DFT results

Boltzmann equation in r2SCAN run on HoCrO3 in Pnma (remark: without scattering by spins) finished: ratio of κ_L in the most conductive direction to that in the least conductive at 300 K (Boltzmann transport, r²SCAN) = 1.11, r2SCAN phonon thermal conductivity κ_ph in the direction of poorest heat conduction at 300 K = 8.87 W m⁻¹ K⁻¹, average lattice thermal conductivity at 300 K from the Boltzmann transport equation with r2SCAN = 9.28 W m⁻¹ K⁻¹
Boltzmann equation in r2SCAN run on Ba4In2O in I41/amd (remark: without scattering by electrons; metallic, and in good metals electrons carry most of the heat; the lattice part leaves out scattering by electrons, so may be too high) finished: ratio of κ_L in the most conductive direction to that in the least conductive at 300 K (Boltzmann transport, r²SCAN) = 1.50, lattice thermal conductivity along the least conductive direction at 300 K (BTE, r2SCAN) = 0.48 W m⁻¹ K⁻¹, average lattice thermal conductivity at 300 K from the Boltzmann transport equation with r2SCAN = 0.64 W m⁻¹ K⁻¹, r2SCAN orientationally averaged lattice thermal conductivity κ_lat for 20 nm grains at 300 K = 0.473 W m⁻¹ K⁻¹
Boltzmann equation in r2SCAN run on SrV2O5 in Pmmn (remark: without scattering by spins) finished: ratio of κ_L in the most conductive direction to that in the least conductive at 300 K (Boltzmann transport, r²SCAN) = 2.19, lattice thermal conductivity along the least conductive direction at 300 K (BTE, r2SCAN) = 4.36 W m⁻¹ K⁻¹, κ_l,avg at T = 300 K (r²SCAN) = 6.87 W m⁻¹ K⁻¹
Boltzmann equation in r2SCAN+rVV10 run on BiRhTe in P213 finished: ratio of κ_L in the most conductive direction to that in the least conductive at 300 K (Boltzmann transport, r²SCAN) = 1.00, lattice thermal conductivity along the least conductive direction at 300 K (BTE, r2SCAN) = 10.92 W m⁻¹ K⁻¹, mean phonon Γ/ω (r2SCAN+vdW, 300 K) = 0.4 %, average lattice thermal conductivity at 300 K from the Boltzmann transport equation with r2SCAN = 10.92 W m⁻¹ K⁻¹
Boltzmann equation in r2SCAN run on ZnRuO4 in P2/c (remark: without scattering by spins) finished: ratio of κ_L in the most conductive direction to that in the least conductive at 300 K (Boltzmann transport, r²SCAN) = 2.16, lattice thermal conductivity along the least conductive direction at 300 K (BTE, r2SCAN) = 3.49 W m⁻¹ K⁻¹, κ_l,avg at T = 300 K (r²SCAN) = 5.1 W m⁻¹ K⁻¹
Boltzmann equation in r2SCAN run on Ca6Al7O16 in I-43d (remark: without scattering by electrons; metallic, and in good metals electrons carry most of the heat; the lattice part leaves out scattering by electrons, so may be too high) finished: ratio of κ_L in the most conductive direction to that in the least conductive at 300 K (Boltzmann transport, r²SCAN) = 1.00, lattice thermal conductivity along the least conductive direction at 300 K (BTE, r2SCAN) = 4.48 W m⁻¹ K⁻¹, κ_l,avg at T = 300 K (r²SCAN) = 4.48 W m⁻¹ K⁻¹
Boltzmann equation in r2SCAN run on BaCaFeN2 in C2/m (remark: without scattering by spins) finished: ratio of κ_L in the most conductive direction to that in the least conductive at 300 K (Boltzmann transport, r²SCAN) = 1.57, lattice thermal conductivity along the least conductive direction at 300 K (BTE, r2SCAN) = 4.79 W m⁻¹ K⁻¹, average lattice thermal conductivity at 300 K from the Boltzmann transport equation with r2SCAN = 6.21 W m⁻¹ K⁻¹
Boltzmann equation in r2SCAN run on antiperovskite Ca3SnO in Pm-3m finished: ratio of κ_L in the most conductive direction to that in the least conductive at 300 K (Boltzmann transport, r²SCAN) = 1.00, lattice thermal conductivity along the least conductive direction at 300 K (BTE, r2SCAN) = 6.95 W m⁻¹ K⁻¹, mean relative phonon linewidth at 300 K (r2SCAN) = 1.5 %, average lattice thermal conductivity at 300 K from the Boltzmann transport equation with r2SCAN = 6.95 W m⁻¹ K⁻¹; vs observed: Ca3SnO (Pm-3m): thermal conductivity 1.7 W/(m K) (polycrystal, doped, 290 K, four-contact measurement)
Boltzmann equation in r2SCAN+rVV10 run on Y2GaS in Cmcm (remark: without scattering by electrons; metallic, and in good metals electrons carry most of the heat; the lattice part leaves out scattering by electrons, so may be too high) finished: ratio of κ_L in the most conductive direction to that in the least conductive at 300 K (Boltzmann transport, r²SCAN) = 2.48, lattice thermal conductivity along the least conductive direction at 300 K (BTE, r2SCAN) = 6.67 W m⁻¹ K⁻¹, average lattice thermal conductivity at 300 K from the Boltzmann transport equation with r2SCAN = 12.23 W m⁻¹ K⁻¹, average κ_lat (r2SCAN+vdW, 300 K, grain size 20 nm) = 3.906 W m⁻¹ K⁻¹
Boltzmann equation in r2SCAN run on PdCrTiO6 in P42nm (remark: without scattering by spins) finished: ratio of κ_L in the most conductive direction to that in the least conductive at 300 K (Boltzmann transport, r²SCAN) = 1.25, lattice thermal conductivity along the least conductive direction at 300 K (BTE, r2SCAN) = 4.83 W m⁻¹ K⁻¹, κ_l,avg at T = 300 K (r²SCAN) = 5.64 W m⁻¹ K⁻¹
Boltzmann equation in r2SCAN+rVV10 run on MgCd2ZnTe4 in I-4 finished: ratio of κ_L in the most conductive direction to that in the least conductive at 300 K (Boltzmann transport, r²SCAN) = 1.08, lattice thermal conductivity along the least conductive direction at 300 K (BTE, r2SCAN) = 4.38 W m⁻¹ K⁻¹, mean phonon Γ/ω (r2SCAN+vdW, 300 K) = 1.5 %, average lattice thermal conductivity at 300 K from the Boltzmann transport equation with r2SCAN = 4.61 W m⁻¹ K⁻¹
Boltzmann equation in r2SCAN run on hafnium germanate (HfGeO4) in I41/a finished: ratio of κ_L in the most conductive direction to that in the least conductive at 300 K (Boltzmann transport, r²SCAN) = 1.42, lattice thermal conductivity along the least conductive direction at 300 K (BTE, r2SCAN) = 9.72 W m⁻¹ K⁻¹, mean relative phonon linewidth at 300 K (r2SCAN) = 1.1 %, average lattice thermal conductivity at 300 K from the Boltzmann transport equation with r2SCAN = 12.46 W m⁻¹ K⁻¹
Boltzmann equation in r2SCAN+rVV10 run on CaBi2Te4 in R-3m finished: ratio of κ_L in the most conductive direction to that in the least conductive at 300 K (Boltzmann transport, r²SCAN) = 3.25, lattice thermal conductivity along the least conductive direction at 300 K (BTE, r2SCAN) = 0.84 W m⁻¹ K⁻¹, mean phonon Γ/ω (r2SCAN+vdW, 300 K) = 1.6 %, average lattice thermal conductivity at 300 K from the Boltzmann transport equation with r2SCAN = 2.11 W m⁻¹ K⁻¹
Boltzmann equation in r2SCAN run on Mg6SeS5 in C2/m finished: ratio of κ_L in the most conductive direction to that in the least conductive at 300 K (Boltzmann transport, r²SCAN) = 1.10, lattice thermal conductivity along the least conductive direction at 300 K (BTE, r2SCAN) = 6.06 W m⁻¹ K⁻¹, average relative linewidth ⟨Γ/ω⟩ at 300 K from the r2SCAN phonon Boltzmann equation = 1.74 %, κ_l,avg at T = 300 K (r²SCAN) = 6.27 W m⁻¹ K⁻¹
Boltzmann equation in r2SCAN run on LaMnSbO6 in P312 (remark: without scattering by spins) finished: ratio of κ_L in the most conductive direction to that in the least conductive at 300 K (Boltzmann transport, r²SCAN) = 1.28, lattice thermal conductivity along the least conductive direction at 300 K (BTE, r2SCAN) = 7.04 W m⁻¹ K⁻¹, κ_l,avg at T = 300 K (r²SCAN) = 8.34 W m⁻¹ K⁻¹
Boltzmann equation in r2SCAN run on Sm6NpO12 in R-3 (remark: without scattering by spins) finished: ratio of κ_L in the most conductive direction to that in the least conductive at 300 K (Boltzmann transport, r²SCAN) = 1.24, lattice thermal conductivity along the least conductive direction at 300 K (BTE, r2SCAN) = 4.48 W m⁻¹ K⁻¹, average lattice thermal conductivity at 300 K from the Boltzmann transport equation with r2SCAN = 4.84 W m⁻¹ K⁻¹, r2SCAN orientationally averaged lattice thermal conductivity κ_lat for 50 nm grains at 300 K = 2.6 W m⁻¹ K⁻¹
Boltzmann equation in r2SCAN+rVV10 run on Sc2SiSe in Cmcm (remark: without scattering by electrons; metallic, and in good metals electrons carry most of the heat; the lattice part leaves out scattering by electrons, so may be too high) finished: ratio of κ_L in the most conductive direction to that in the least conductive at 300 K (Boltzmann transport, r²SCAN) = 3.21, lattice thermal conductivity along the least conductive direction at 300 K (BTE, r2SCAN) = 6.51 W m⁻¹ K⁻¹, average lattice thermal conductivity at 300 K from the Boltzmann transport equation with r2SCAN = 15.74 W m⁻¹ K⁻¹, average κ_lat (r2SCAN+vdW, 300 K, grain size 20 nm) = 6.11 W m⁻¹ K⁻¹
Boltzmann equation in r2SCAN+rVV10 run on K2GdCl5 in Pnma (remark: without scattering by spins) finished: ratio of κ_L in the most conductive direction to that in the least conductive at 300 K (Boltzmann transport, r²SCAN) = 1.59, lattice thermal conductivity along the least conductive direction at 300 K (BTE, r2SCAN) = 0.71 W m⁻¹ K⁻¹, isotropically averaged lattice contribution to the thermal conductivity at 300 K (vdW-corrected r2SCAN) = 0.864 W m⁻¹ K⁻¹
Boltzmann equation in r2SCAN run on zinc-blende GeSi in F-43m finished: ratio of κ_L in the most conductive direction to that in the least conductive at 300 K (Boltzmann transport, r²SCAN) = 1.00, lattice thermal conductivity along the least conductive direction at 300 K (BTE, r2SCAN) = 135.14 W m⁻¹ K⁻¹, mean relative phonon linewidth at 300 K (r2SCAN) = 0.2 %, average lattice thermal conductivity at 300 K from the Boltzmann transport equation with r2SCAN = 135.14 W m⁻¹ K⁻¹
Boltzmann equation in r2SCAN run on orthorhombic yttrium manganite (remark: without scattering by spins) finished: ratio of κ_L in the most conductive direction to that in the least conductive at 300 K (Boltzmann transport, r²SCAN) = 1.40, lattice thermal conductivity along the least conductive direction at 300 K (BTE, r2SCAN) = 4.97 W m⁻¹ K⁻¹, average lattice thermal conductivity at 300 K from the Boltzmann transport equation with r2SCAN = 5.96 W m⁻¹ K⁻¹, r2SCAN orientationally averaged lattice thermal conductivity κ_lat for 20 nm grains at 300 K = 3.1 W m⁻¹ K⁻¹
Boltzmann equation in r2SCAN run on Tb2CTe in P63/mmc (remark: without scattering by electrons; metallic, and in good metals electrons carry most of the heat; the lattice part leaves out scattering by electrons, so may be too high) finished: ratio of κ_L in the most conductive direction to that in the least conductive at 300 K (Boltzmann transport, r²SCAN) = 1.05, r2SCAN phonon thermal conductivity κ_ph in the direction of poorest heat conduction at 300 K = 5.40 W m⁻¹ K⁻¹, average lattice thermal conductivity at 300 K from the Boltzmann transport equation with r2SCAN = 5.60 W m⁻¹ K⁻¹
Boltzmann equation in r2SCAN run on MgZn7O8 in P3m1 finished: ratio of κ_L in the most conductive direction to that in the least conductive at 300 K (Boltzmann transport, r²SCAN) = 1.18, lattice thermal conductivity along the least conductive direction at 300 K (BTE, r2SCAN) = 27.21 W m⁻¹ K⁻¹, average relative linewidth ⟨Γ/ω⟩ at 300 K from the r2SCAN phonon Boltzmann equation = 0.90 %, κ_l,avg at T = 300 K (r²SCAN) = 28.84 W m⁻¹ K⁻¹
Boltzmann equation in r2SCAN run on Mn2SnS4 in Pnma (remark: without scattering by spins) finished: ratio of κ_L in the most conductive direction to that in the least conductive at 300 K (Boltzmann transport, r²SCAN) = 1.66, lattice thermal conductivity along the least conductive direction at 300 K (BTE, r2SCAN) = 0.88 W m⁻¹ K⁻¹, average lattice thermal conductivity at 300 K from the Boltzmann transport equation with r2SCAN = 1.25 W m⁻¹ K⁻¹, r2SCAN orientationally averaged lattice thermal conductivity κ_lat for 50 nm grains at 300 K = 0.9 W m⁻¹ K⁻¹
Boltzmann equation in r2SCAN+rVV10 run on Mg2HgTe3 in Cc finished: ratio of κ_L in the most conductive direction to that in the least conductive at 300 K (Boltzmann transport, r²SCAN) = 1.21, lattice thermal conductivity along the least conductive direction at 300 K (BTE, r2SCAN) = 1.06 W m⁻¹ K⁻¹, average relative linewidth ⟨Γ/ω⟩ at 300 K from the r2SCAN phonon Boltzmann equation = 2.86 %, average lattice thermal conductivity at 300 K from the Boltzmann transport equation with r2SCAN = 1.18 W m⁻¹ K⁻¹